Formula  Symmetry  Case  Method  Volume [Å³/atom]  observed
YCaOF3  P4/nmm  -  r2SCAN+rVV10  13.2  -
sodium tetrafluoroaluminate (NaAlF4)  C2  -  r²SCAN  13.3  NaAlF4 (Cmcm): volume = 11.84 Å³/atom (diffraction)
Sn2TeO7  C2221  -  r²SCAN  11.7  -
LuHfH4  P4/mmm  -  r2SCAN+rVV10  9.3  -
ScCaGe2  P21/m  -  GGA-PBEsol  21.0  -
PaAsO  P4/nmm  -  r²SCAN  17.2  -
AuSr3H5  Cmcm  -  r²SCAN  17.1  -
Pb7PtI16  C2/m  no spin  rev-vdW-DF2  41.5  -
HgSrBaTe3  Pnma  -  r2SCAN+rVV10  35.9  -
D022 HfAl3  I4/mmm  -  r²SCAN  17.0  -
Ga4Ni3  P4/mmm  -  r²SCAN  13.1  Ga4Ni3 (Ia-3d): volume = 13.27 Å³/atom (diffraction)
InBaRbTe3  Cmcm  -  r2SCAN+rVV10  41.5  -
lutetium(III) telluride (Lu2Te3)  Cmc21  -  r2SCAN+rVV10  32.7  -
SrBaSb  I4/mmm  -  r2SCAN+rVV10  40.2  -
KLaTe2  R-3m  -  r2SCAN+rVV10  38.4  volume = 38.36 Å³/atom (diffraction)
YHS  P-6m2  -  r2SCAN+D4  15.0  -
D022 Ni3V  I4/mmm  -  GGA-PBE  11.2  volume = 11.31 Å³/atom (diffraction)
CdZnSeS  P3m1  -  r2SCAN+rVV10  23.7  -
cesium dithionate (Cs2S2O6)  P63mc  -  r²SCAN  20.4  volume = 20.19 Å³/atom (diffraction)
CsCl-type thorium monotelluride  -  -  r²SCAN  28.8  volume = 28.02 Å³/atom (diffraction)
BaTa2O3(AsO4)2  R-3c  -  GGA-PBEsol  14.6  -
KTa3N5  Cmcm  -  GGA-PBE  12.5  -
In4Ir4Sc  R-3m  -  r²SCAN  18.2  -
CaNiSiH  Pnma  -  r2SCAN+rVV10  14.5  -
C40 tantalum disilicide  P6222  -  GGA-PBE  14.7  volume = 14.47 Å³/atom (diffraction)
ScCsO2  P21/m  -  r²SCAN  21.6  -
SrYGa2  Pmmn  -  GGA-PBE  27.6  -
YbCsP  P4/nmm  -  r2SCAN+rVV10  33.2  -
cubic rubidium hexabromostannate  -  -  r2SCAN+rVV10  33.0  -
PbMg2I6  P-31m  -  r2SCAN+rVV10  37.5  -
Mn2Ni3Sb2  P-4m2  -  r²SCAN  15.2  -
Tl3KO2F4  Pmc21  -  GGA-PBE  17.9  -